Computed values

Calculations on Nb3InC in Cmcm with r2SCAN yield a nearest-neighbour bond length d(Nb–C) of 2.15 Å and a nearest-neighbour bond length d(Nb–In) of 2.89 Å.
Calculations on orthorhombic BFO with r2SCAN+U yield a bulk elastic modulus of 181 GPa. When BiFeO3 (R3c) is measured, the bulk modulus is 100 GPa (powder, synchrotron XRD in a diamond anvil cell at room temperature).
Calculations on Ti4VSiSb2 in I4/mcm, No. 140 with r2SCAN yield a mean Ti Bader volume of 11.9 Å^3, a mean V Bader volume of 13.3 Å^3, a mean Si Bader volume of 19.9 Å^3 and a mean Sb Bader volume of 27.3 Å^3.
Calculations on TlFe2Se2 in Cmcm with r2SCAN yield a mean Tl Bader volume of 28.7 Å^3, a mean Fe Bader volume of 13.0 Å^3 and a mean Se Bader volume of 27.2 Å^3.
With r2SCAN, we obtain for Ti6WAl5 in Cmmm, No. 65 a ⟨ε_2^inter⟩ (800–2500 nm) of 39.
With r2SCAN, we obtain for Ti4InGa5 in P4/m, No. 83 a titanium 3d density of states at the Fermi energy per eV per titanium atom of 1.05, an indium 5s density of states at the Fermi energy per eV per indium atom of 0.016, an indium 5p density of states at the Fermi energy per eV per indium atom of 0.16, a gallium 4s density of states at the Fermi energy per eV per gallium atom of 0.025 and a gallium 4p density of states at the Fermi energy per eV per gallium atom of 0.15.
With r2SCAN, we obtain for Gd2CrN2H2 in I4/mmm a magnetization M of 0.00 μ_B/atom.
With r2SCAN, we obtain for AgNb3S6 in P63/mcm, No. 193 a bulk elastic modulus of 62 GPa.